DFT results

* Al₂S₂ClBr [Cm, #8], (010)-plane biaxial strain: +2.4%: rVV10 atomic volume 26.1 Å3/atom
* B20 CoSi [P213], +1.5% uniaxial strain along [111]: HSE06 atomic volume 10.4 Å3/atom
* CaPdNiP₂ [I4̄m2, #119]: rSCAN density of states N(E) averaged over approximately EF ± 0.2 eV 0.415 states/eV per atom
* Al₄NP₂As [Pmm2, #25], +1% uniaxial strain parallel to [001]: GFN1-xTB (tight binding) strain-induced change in total energy 0.363 meV per atom, σ_uniaxial (tensile > 0) 0.610 GPa
* Li2TaNbO6 [Amm2]: r2SCAN atomic volume 14.0 Å3/atom
* MgTa₂Zr [P4mm, #99]: sX-LDA (remark: doubtful) average electron speed at the Fermi level 3.571 10⁵ m/s
* Cd₂Mn₂SeTe₃ [P3m1, #156]: PBEsol (remark: not the ground state) largest local magnetic moment (spin contribution) 4.399 μB
* cadmium gallate (CdGa₂O₄) [Imma, #74]: r2SCAN+D4 calculated energy gap 1.44 eV; vs experiment: CdGa2O4 (Fd-3m): band gap 3.5 eV (powder, diffuse reflectance)
* CdZn3O4 [P-4m2]: PBEsol calculated energy gap 0.19 eV; vs experiment: CdZn3O4 (alloy, P63mc): band gap 2.46 eV (film, near-band-edge luminescence)
* Ta₄GeSi₇ [Pmm2, #25]: SevenNet-l3i5 (machine-learned potential) lowest ω_opt(Γ) (< 0 if imaginary) 103.1 1/cm
* Pb₂AlTaO₆ [Fm3̄m, #225], external pressure of 4.5 GPa: HSE06 calculated energy gap 3.76 eV
* BaSr₂TiSn₂O₉ [P3m1, #156]: r2SCAN E_form -2.78 eV/atom
* Y2Ru3Cu [R-3m]: PBEsol lowest ω_opt(Γ) (< 0 if imaginary) 88.70 1/cm, phonon-limited basal-plane resistivity at 300 K 50.80 μΩ cm, ρph(300 K) along c 84.09 μΩ cm, λ 0.809, average distance an electron travels between collisions at 300 K 2.589 nm
* Ba3Ca2Bi2O2 [P-4m2], on the lattice of Sr3Ca2Bi2O2: HSE12s lowest ω_opt(Γ) (< 0 if imaginary) -126.2 1/cm
* Ag₃Cd [Pm3̄m, #221]: PET-OMat-S (machine-learned potential) E_form -0.06 eV/atom
* Ca2CdWO6 [R3]: HSE06 (remark: without LO-TO splitting) maximum zone-center phonon frequency (no LO-TO splitting) 824 1/cm